compound & symmetry & system & method & remark & result & experimental value \\
\hline
O3 Se1 Ta2 & P3m1 & - & DFT-LDA & - & density of states at the Fermi level 1.345 states/eV per atom & - \\
silver sulfide & Fm-3m & - & DFT-LDA & - & average volume per atom 18 A^3/atom & Ag2S (P21/c): volume = 17.97 Å³/atom (diffraction) \\
lithium indium oxide & I41/amd & -3.6% biaxial strain in the (001) plane & DFT (PBEsol) & without LO-TO splitting & top zone-centre optical mode 643 1/cm & - \\
Be1 Cd2 O3 & Imm2 & on the lattice of BeZn2O3 & DFT (PBE) & - & nearest-neighbor distance averaged over all atoms 1.723 angstrom; average nearest-neighbor distance at the 4-coordinate Cd site 2.076 angstrom & - \\
fluorite-type CoSi2 & Fm-3m & - & LDA+SOC & - & average volume per atom 12 A^3/atom & volume = 12.87 Å³/atom (diffraction) \\
MgO & P63mc & - & DFT (PBE) & - & lowest q = 0 optical phonon frequency ν_opt (minus sign if imaginary) 114.9 1/cm; relative permittivity εr (electronic contribution, averaged over directions) 3.008 & MgO (Fm-3m): electronic permittivity = 3.01 (single crystal, two-oscillator Lorentz fit, IR reflectance dispersion analysis) \\
InNbP2I2 & P2/m & - & vdW-DF-C09 & doubtful & electronic DOS in a window of about ±0.2 eV centered on the Fermi energy 0.564 states/eV per atom & - \\
CoAgCu & P3m1 & +4.5% shear strain between [11-20] and [0001] & EAM (force field) & - & energy difference ΔE with respect to the unstrained lattice 2.917 meV per atom; σ_shear 1.507 GPa & - \\
Cd1 Li2 Pb1 & Fm-3m & on the lattice of Li2CdSb & DFT (PBEsol) & doubtful & average vF 10.63 10⁵ m/s & - \\
N4 Ta1 Ti2 W1 & P3m1 & -3% biaxial strain in the (0001) plane & MACE-MPA-0 (machine-learned potential) & - & average volume per atom 10 A^3/atom & - \\
B1 lead sulfide & - & started as R3m & DFT (PBEsol) & - & Voigt–Reuss–Hill shear modulus 33.25 GPa; isotropic Young's modulus in the Voigt–Reuss–Hill (VRH) scheme 84.28 GPa; C11 149.5 GPa; C12 15.82 GPa; C44 19.98 GPa & shear modulus = 34.3 GPa (isotropic-solid value), Young's modulus = 71.5 GPa (galena), C11 = 126 GPa (cubic, single crystal, 298 K), C12 = 29.8 GPa (300 K), C44 = 24.8 GPa (300 K) \\
zincblende zinc selenide & - & - & r²SCAN+rVV10 & - & enthalpy of formation -0.8 eV atom⁻¹ & formation enthalpy = -163 kJ/mol (298 K) \\
Co1 Nb1 O4 & Cmmm & - & CHGNet 0.3.0 (machine-learned potential) & - & average volume per atom 11 A^3/atom & Co1 Nb1 O4 (C2/m): volume = 11.76 Å³/atom (diffraction) \\
PdNi6Al & P4/mmm & +1.6% biaxial strain in the (001) plane & DFT (PBE) & - & net magnetic moment μ 0.3 μB/atom & - \\
SnGeSi4 & C2221 & - & PBE0 & - & theoretical band gap Eg 1.6 eV & - \\
Hf2 N1 S1 & P4/mmm & - & DFT (PBE) & - & lattice parameter a 3.454 angstrom; cell length c 4.898 angstrom; D_calc 11.46 g/cc; nearest-neighbor distance averaged over all atoms 2.442 angstrom & - \\